Simulation summary

compound & space group & system & theory & remark & result & experimental value \\
\hline
KNa5Nb2O8 & P-4 & - & r²SCAN & - & D$_{calc}$ 2.90 g/cm³; atomisation energy per atom 4.96 eV atom⁻¹ & - \\
ordered NaGa$_{0.5}$Al$_{0.5}$S$_{2}$ & #7 & - & GGA-PBE & - & volume per atom 24 Å3/atom & - \\
Ra$_{3}$CuBeO$_{5}$ (radium copper beryllium oxide) & #11 & - & r²SCAN & the magnetic order is undecided & net spin moment 0.1 μ_B/atom & - \\
Lu$_{2}$Bi$_{2}$O$_{5}$Se & #119 & - & HSE06+D3 & - & computed band gap 1.4 eV & - \\
PbBiO2I & P4/mmm & temperature: 300, doping: 20 & r2SCAN's bands with HSE06's correction to the gap (with spin-orbit coupling) & - & computed signed energy gap E$_{g}$ including SOC (negative for overlapping bands) 1.43 eV & - \\
Ta$_{3}$Os intermetallic & #223 & - & PBEsol, fully quasi-harmonic & - & average linear CTE at 300 K from full quasi-harmonic PBEsol calculations 5.4 ×10⁻⁶ K⁻¹ & - \\
Mn$_{7}$Rh$_{3}$ intermetallic & #38 & - & r²SCAN & - & net spin moment 0.4 μ_B/atom & - \\
s-triazine (C$_{3}$H$_{3}$N$_{3}$) & #167 & - & r2SCAN+rVV10 & - & volume per atom 10 Å3/atom & - \\
CsK$_{2}$Ag$_{3}$Bi$_{2}$ intermetallic & #166 & - & GGA-PBE & - & D$_{calc}$ 5.61 g/cm³; signed distance to the hull of all other phases (positive above) -15 meV per atom; atomisation energy per atom 2.18 eV atom⁻¹ & - \\
K$_{3}$InP$_{2}$ (potassium indium phosphide) & #72 & - & r²SCAN & - & D$_{calc}$ 2.58 g/cm³; signed distance to the hull of all other phases (positive above) -23 meV per atom; atomisation energy per atom 2.49 eV atom⁻¹ & density = 2.58 g/cm³ (orthorhombic, X-ray density) \\
CsMnPt2 & I-42d & - & GGA-PBE & - & largest atomic magnetic moment 3.21 μ_B; magnetisation μ$_{0M}$ 0.00 T; unsigned degree of spin polarisation at E$_{F}$ 0.0 %; min(E$_{non}$-FM) − E$_{FM}$ -105 meV per magnetic atom & - \\
WTcCl$_{6}$ (tungsten technetium chloride) & #162 & - & r2SCAN+U+rVV10 & - & volume per atom 23 Å3/atom & - \\
zinc-blende magnesium selenide & #216 & - & r2SCAN+rVV10 & - & ΔH$_{f}$ -1.4 eV atom⁻¹ & MgSe (Fm-3m): formation enthalpy = -293 kJ/mol (powder, tabulated experimental enthalpy) \\
K$_{9}$Pb intermetallic & #2 & - & r²SCAN & - & ΔH$_{f}$ -0.1 eV atom⁻¹ & - \\
Pb(AsF$_{6}$)F & #2 & - & r²SCAN & - & volume per atom 13 Å3/atom & volume = 13.17 Å³/atom (diffraction) \\
K$_{2}$NiFeO$_{4}$ (potassium nickel iron oxide) & #82 & - & r2SCAN+U & - & computed smallest direct gap 1.87 eV & - \\
Hf$_{9}$Re$_{4}$Fe intermetallic & #194 & - & r²SCAN & - & ΔH$_{f}$ -0.3 eV atom⁻¹ & - \\
La$_{3}$Zn intermetallic & #221 & (100) face & r²SCAN & - & surface energy 0.8 J/m² & - \\
TcCoSi & Pnma & - & r²SCAN & - & largest atomic magnetic moment 0.56 μ_B; magnetisation μ$_{0M}$ 0.00 T; unsigned degree of spin polarisation at E$_{F}$ 0.0 %; min(E$_{non}$-FM) − E$_{FM}$ -5 meV per magnetic atom & - \\
NaCu$_{3}$TiS$_{4}$ (sodium copper titanium sulfide) & #215 & - & evGW0 from PBE & - & E$_{g}$^dir (evGW₀) 3.10 eV & - \\
CeFe10Al2 & No. 12 & - & r²SCAN & - & ΔH$_{f}$ 0.0 eV atom⁻¹ & - \\
Ca$_{2}$Pt$_{3}$O$_{8}$ (calcium platinum oxide) & #166 & - & HSE & - & volume per atom 13 Å3/atom & volume = 13.13 Å³/atom (diffraction) \\
RbCa$_{2}$BrCl$_{4}$ & #140 & - & r2SCAN+rVV10 & - & D$_{calc}$ 3.01 g/cm³; signed distance to the hull of all other phases (positive above) 56 meV per atom; atomisation energy per atom 4.06 eV atom⁻¹ & - \\
NpFeSi$_{2}$ (neptunium iron silicide) & #63 & - & r²SCAN & - & net spin moment 0.0 μ_B/atom & - \\